Simulation summary

crystal, symmetry, case, measured, theory, remark, result
low quartz (SiO₂), -, pressure: 5 GPa, "SiO2 (hexagonal, P3121) at ambient pressure: band gap 8.9 eV (direct)", rev-vdW-DF2, -, calculated band gap 5.85 eV
Al2GaAs3, I-4m2, -, -, MACE-MPA-0 (machine-learned potential), -, volume 23.5 Å³/atom
Hf₇ZrC₈, C2/m, pressure: 2.5 GPa, -, PBE, -, longest distance from Zr to its first shell of neighbours 2.332 Å; change in volume -1.024 %
MnCoPd, P3m1, -, -, PBEsol, -, volume 12.8 Å³/atom
CrTiTaN₃, P3̄m1, -, -, PET-OMat-S (machine-learned potential), -, lowest optical phonon at the zone centre (negative if imaginary) 77.12 cm⁻¹
NbSnSSe₃, -, 2D sheet, -, revPBE, -, work function 5.22 eV
HfZrC2, R-3m, +1% biaxial strain in the (0001) plane, -, PBEsol, -, density of states within about 0.2 eV of the Fermi level 0.147 states/eV per atom
YLaAl₂O₆, R3, -, -, MACE-MPA-0 (machine-learned potential), -, volume 12.0 Å³/atom
CSi3, P-4m2, -, -, LDA, doubtful, density of states within about 0.2 eV of the Fermi level 0.146 states/eV per atom
Sn₃ZnO₄, -, "2D sheet, biaxially strained in plane by +4.5%", -, PBE, doubtful, electron affinity 2.48 eV
K₂AuAs, Cmcm, "+2% (001) biaxial strain, out-of-plane dimension fixed", -, PBEsol, -, calculated smallest direct gap 0.984 eV
TiCrN, P3m1, -, -, WC, -, mean Fermi velocity 3.484 10⁵ m/s
MnO2, I41/amd, -, -, LDA, not the ground state, net moment 0.99 μB/atom
Cs₂CdPbBr₆, Fm3̄m, -, -, HSE06, -, calculated smallest direct gap 3.500 eV
MoWTe₄, -, 2D sheet, -, LDA, -, electron affinity 3.86 eV
Hg₅SSe₂Te₂, R3m, -, -, PET-OMAD-S (machine-learned potential), -, shear modulus (Hill average) 12.33 GPa; Young's modulus (Hill average) 33.91 GPa; elastic constant C11 65.53 GPa; elastic constant C12 35.59 GPa; elastic constant C13 32.32 GPa; elastic constant C33 76.48 GPa
ScCuTi₂O₆, I4̄2m, -, -, PBE, -, volume 10.7 Å³/atom
ε-Ag₃Sn, Pmmn, +1.5% (010) biaxial strain, "unstrained Ag3Sn (Pmmn): band gap 0 eV (a metal, no gap)", PBEsol, -, calculated band gap 0.00 eV
Sc₂Au₂O₃Se₃, C2, -, -, PBEsol, -, volume 17.6 Å³/atom
half-Heusler TiCoSb, -, pressure: 4 GPa, -, r²SCAN, -, mean electron mass 1.98 m_e
spinel CdGa2O4, Fd-3m, -, -, PBEsol, -, volume 11.5 Å³/atom
hexagonal CdTe, -, -, "CdTe (P63mc): band gap 1.47 eV (film, UV-Vis absorption)", WC, -, calculated smallest direct gap 0.486 eV
L11 PtCo, R-3m, -, "PtCo (tetragonal, P4/mmm): saturation moment per atom 1.18 μB", PBEsol, -, net moment 1.06 μB/atom
quartz-type BeF₂, P3₁21, strained +1.5% in shear between [112̄0] and [0001], -, PBE, -, mean distance to the nearest neighbour 1.563 Å; shortest distance from F to its first shell of neighbours 1.561 Å; longest distance from F to its first shell of neighbours 1.568 Å
Sc₂Te₃, -, 2D sheet, -, r²SCAN, -, calculated smallest direct gap 1.444 eV
ZnTe, P63/mmc, -, -, MS2, -, density of states within about 0.2 eV of the Fermi level 0.279 states/eV per atom; mean Fermi velocity 5.167 10⁵ m/s
Ti₂Sn₂ReSe₁₀, -, 2D sheet, -, PBE, -, net moment 0.04 μB/atom
PtCoNi₂Ge₂Si₂, Pm, "-1.5% (010) biaxial strain, out-of-plane dimension fixed", -, r²SCAN, -, density of states within about 0.2 eV of the Fermi level 0.267 states/eV per atom
Ni₂CuSn, F4̄3m, -, Ni2CuSn (Fm-3m): volume 13.05 Å³/atom (diffraction), r2SCAN+rVV10, -, volume 12.9 Å³/atom
L10-ordered MnGa, -, pressure: 6 GPa, -, LDA, -, density of states within about 0.2 eV of the Fermi level 0.495 states/eV per atom; mean Fermi velocity 4.959 10⁵ m/s; spin polarisation near the Fermi level -27.52 %; largest spin moment on one atom 2.372 μB
SnSeO₅, Pnma, -, -, PBE, -, volume 17.0 Å³/atom
Ba₂ZrPbO₆, P4/mmm, -, -, revPBE, -, mean electron mass 0.19 m_e